RuRhNiAl3 (P4mm)
functional: r2SCAN
volume: 12.8 Å³/atom

Au$_{2}$O$_{5}$Sc$_{2}$Se$_{2}$Sr$_{3}$ (#139)
functional: r2SCAN
volume: 17.0 Å³/atom

CdSe$_{2}$Sn (#115)
functional: HSE06
volume: 33.2 Å³/atom

Ag$_{2}$HgS$_{2}$Se$_{2}$Sn (#42)
functional: MACE-MPA-0+D3(BJ) (machine-learned potential)
volume: 26.1 Å³/atom

VRh2Pt (Ama2)
functional: r2SCAN
volume: 13.8 Å³/atom

Sr$_{2}$CuO$_{3}$ (distrontium cuprate) (#71), -2% biaxial strain in the (010) plane
functional: rMS-RPBEl
volume: 14.7 Å³/atom
expt.: unstrained Sr2CuO3 (Immm): volume 14.54 Å³/atom (diffraction)

GeO$_{8}$Sn$_{3}$ (#47)
functional: PET-OMAD-S (machine-learned potential)
volume: 11.5 Å³/atom

alpha-N (Pa-3), at 1 GPa
functional: r2SCAN+D3(BJ)
remark: doubtful: two programs disagree under rVV10
volume: 17.8 Å³/atom

S$_{2}$Sb (#12), +0.5% biaxial strain in the (001) plane
functional: LDA
volume: 22.0 Å³/atom

CuRh$_{5}$ (#123)
functional: HSE06
volume: 13.3 Å³/atom

Hf$_{2}$MoRu (#123)
functional: rSCAN
volume: 17.4 Å³/atom

trigonal DyFe2O6 (dysprosium iron oxide) (P-31m, trigonal)
functional: PBEsol
volume: 10.7 Å³/atom

Nb$_{2}$Pd (#69), +0.5% biaxial strain in the (100) plane
functional: rev-vdW-DF2
volume: 16.8 Å³/atom

GeKP (#160)
functional: PET-OMat-S (machine-learned potential)
volume: 26.0 Å³/atom

Ga$_{4}$NPSb$_{2}$ (#25)
functional: r2SCAN
volume: 21.6 Å³/atom

CuPtScSn (#216)
functional: LDA
volume: 16.3 Å³/atom